formula, space group, case, theory, atomic volume [Å³/atom], lab value
Sc5Pt4Sn, P4/mmm, -, PBEsol, 18.3, -
Te5Zr, "Cmcm, #63", +1.5% uniaxial strain along [001], rev-vdW-DF2, 33.9, -
CdS4TeZn4, "I4/m, #87", -, SG4, 18.0, -
BeAs2, C2/c, +0.8% biaxial strain in the (001) plane, r²SCAN, 19.1, -
beta-GaSe, -, -, rev-vdW-DF2, 25.0, volume = 24.13 Å³/atom (diffraction)
CoCu3Ni4, P4/mmm, -, PBEsol, 10.7, -
MgIn2CdCl6, R3, -, HSE06, 26.4, -
MoNi4, "I4/m, #87", -, PET-OMAD-S (machine-learned potential), 11.2, volume = 11.66 Å³/atom (diffraction)
Li3NaS2Se2Zr, "Cmm2, #35", -, LDA, 24.2, -
C2TiV2, "Immm, #71", -, PBEsol, 10.8, -
rocksalt AsGa, "Fm-3m, #225", -, HSEsol+SOC, 18.4, AsGa (F-43m): volume = 22.59 Å³/atom (diffraction)
Ge3Sb2Se2Te4, "R3m, #160", -, rev-vdW-DF2, 28.1, -